DFT results

1. Ba3Nb2SnO9 [P4/mmm]: MACE-MPA-0 (machine-learned potential) volume per atom 14.6 Å3/atom
2. CuCr₄VS₈ [No. 216], -3% equibiaxial strain in (001): PBE (remark: not the ground state) maximum site-projected spin moment 2.804 μB, ΔE vs. the undeformed cell 13.98 meV per atom, mean biaxial stress (tension positive) -4.209 GPa
3. ordered Mg₀.₇₅Zn₀.₂₅O [No. 221], sheared by +2.25% between the [001] and [110] axes: PBE effective mass of electrons 0.26 m₀
4. In₂Ga₂Al₃P₇ [No. 119], uniaxially strained by -3% along [001], zero transverse strain: LDA hole conductivity effective mass (directional harmonic mean) 0.374 m₀
5. LaBiAl₂O₆ [No. 155]: PBE mass per unit volume 7.438 g/cm3, mean nearest-neighbour distance 2.028 Å, cell length a 5.413 Å, unit-cell parameter c 13.14 Å, mean distance d_avg of the 3 nearest atoms from the Bi site 2.415 Å
6. ordered Hf₀.₅Ti₀.₅N [No. 123], at a pressure of 4 GPa: PBEsol cell length a 3.081 Å, unit-cell parameter c 4.343 Å, mass per unit volume 10.24 g/cm3, mean nearest-neighbour distance 2.172 Å, shortest Hf–X distance (X in the first shell) 2.172 Å, longest center-to-vertex distance in the Hf coordination polyhedron 2.179 Å
7. LiAuSb [P4/nmm]: rev-vdW-DF2 N(E) within ~0.4 eV of E_F 0.497 states/eV per atom, energy relative to the F4̄3m ordering 109.0 meV per atom
8. MnFePtNi [Pmmm]: LDA N(E) within ~0.2 eV of E_F 1.283 states/eV per atom, DOS spin polarization near E_F -15.10 %, maximum site-projected spin moment 2.999 μB
9. ordered GeS₀.₅Se₀.₅ [No. 166]: HSE03 (remark: doubtful: the step to a band edge, which was taken from another method's bands, may not hold here) calculated energy gap 0.00 eV [experimental value: GeS0.5Se0.5 (alloy, Pnma): band gap 1.38 eV (polarised absorption and photoreflectance)]
10. ordered Cs₀.₇₅Rb₀.₂₅F [No. 65], uniaxially strained by +1.5% along [100], zero transverse strain: PBE0@PBE calculated energy gap 7.94 eV
11. wurtzite lithium fluoride [No. 186]: vdW-DF-cx volume per atom 10.7 Å3/atom [experimental value: LiF (Fm-3m): volume 8.17 Å³/atom (diffraction)]
12. ordered Ge₀.₂Si₀.₈ [No. 166], -0.5% equibiaxial strain in (0001): Tersoff (force field) volume per atom 20.4 Å3/atom
13. Nb₃ReS₄Se₄ [No. 156], at a pressure of 4 GPa: PBEsol N(E) within ~0.4 eV of E_F 0.685 states/eV per atom
14. MnCoPtNi₅ [No. 47]: PBE net magnetic moment μ 1.06 Bohr magnetons per atom
15. ordered Ga₀.₂₅Al₀.₇₅As [No. 9]: PBEsol hole conductivity effective mass (directional harmonic mean) 0.190 m₀
16. TiMoCoNi [No. 216], same cell size and shape as TiMoCoAl: RPBE net magnetic moment μ 0.10 Bohr magnetons per atom
17. Nb₃AlC₂ [No. 194]: PET-OMat-S (machine-learned potential) volume per atom 13.7 Å3/atom
18. LiBaBi [No. 189], +2% uniaxial strain parallel to [0001]: PBE (remark: without LO-TO splitting) highest phonon wavenumber at q = 0 (without LO–TO splitting) 239 cm-1
19. PdIr [No. 166], -2.4% equibiaxial strain in (0001): PBEsol volume per atom 13.8 Å3/atom
20. TiNb [Pm-3m]: r²SCAN volume per atom 17.4 Å3/atom
21. scheelite-type NaO₄I, +1.5% equibiaxial strain in (001): optB88-vdW ΔE vs. the undeformed cell 1.482 meV per atom, mean biaxial stress (tension positive) 1.073 GPa
22. AlCdInO₄ [No. 160], at a pressure of 7.5 GPa: PET-OMat-S (machine-learned potential) (remark: without LO-TO splitting) highest phonon wavenumber at q = 0 (without LO–TO splitting) 700 cm-1
23. 27R-silicon carbide [No. 160], +3.6% uniaxial strain parallel to [11̄00]: CHGNet 0.3.0 (machine-learned potential) volume per atom 10.6 Å3/atom [experimental value: unstrained SiC (27-layer polytype, R3m): volume 10.34 Å³/atom (diffraction)]
24. LaTiAl2O6 [R32], on the lattice of LaYAl2O6: HSE06 maximum site-projected spin moment 0.784 μB